Calculated properties

SevenNet-l3i5 (machine-learned potential) run on Cu4CoNiSn2 (Amm2), +2.4% uniaxial strain along [001] finished: volume = 13.8 Å³/atom
DFT (PBE) run on CoRh2O4 (Fd-3m) (remark: doubtful) finished: computed VBM–CBM gap = 0.37 eV
DFT (PBE) run on AlGa₂As₃ (P3m1) finished: volume = 23.7 Å³/atom
DFT-LDA run on NiAs-type MoN (P63/mmc), -4.5% uniaxial strain along [0001], other dimensions held finished: computed VBM–CBM gap = 0.00 eV; vs lab value: unstrained MoN (phase not stated): band gap = 0 eV (a metal, no gap)
PET-MAD-S 1.6 (machine-learned potential) run on ordered Al₀.₅Ga₀.₅N (P3m1), ε_biax = -3% in the (112̄0) plane finished: strain energy per atom = 24.73 meV atom⁻¹, mean in-plane normal stress in the tension-positive convention = -12.18 GPa
DFT-LDA run on Cs₂Rb₂PI (R3̄m) finished: B_0 = 10 GPa
PBE0 run on TiSn3S2Se6 (P3m1) finished: computed VBM–CBM gap = 1.52 eV
DFT (r2SCAN) run on Cd₅MgS₆ (P31m), +3% uniaxial deformation along [0001] finished: mean ε_trans = -0.950 %
DFT (PBEsol) run on TiNbSe2Te2 (Pm) finished: density of electronic states g(E) within roughly 0.2 eV on either side of the Fermi level = 0.566 states/eV per atom
DFT (PBE) run on Zn₃Hg₃S₅Te (P3m1) finished: ΔH_f = -0.38 eV/atom
DFT (r2SCAN) run on LuSe (P6₃mc) finished: N(E_F) = 1.343 states/eV per atom, ⟨v_F⟩ = 2.566 10⁵ m/s
PBEsol+U run on CdNi2Cl6, sheet finished: computed VBM–CBM gap = 3.23 eV
BLYP run on ZnMnSe₂ (P3m1) finished: volume = 26.2 Å³/atom
DFT (PBEsol) run on LaIn3 (Pm-3m) finished: density ρ = 7.709 g/cm3, average nearest-neighbor distance = 3.327 Å, unit-cell edge length a = 4.704 Å, average of the 12 shortest interatomic distances from the La site = 3.327 Å; vs lab value: a = 4.732 Å
PBE+D3(BJ) run on WVS2Se2 (P-6m2) finished: ΔH_f = -0.81 eV/atom
DFT (PBEsol) run on La2YAlO6 (P4/mmm) finished: density ρ = 6.154 g/cm3, average nearest-neighbor distance = 2.105 Å, unit-cell edge length a = 4.097 Å, c lattice constant = 7.872 Å, average of the 6 shortest interatomic distances from the Y site = 2.089 Å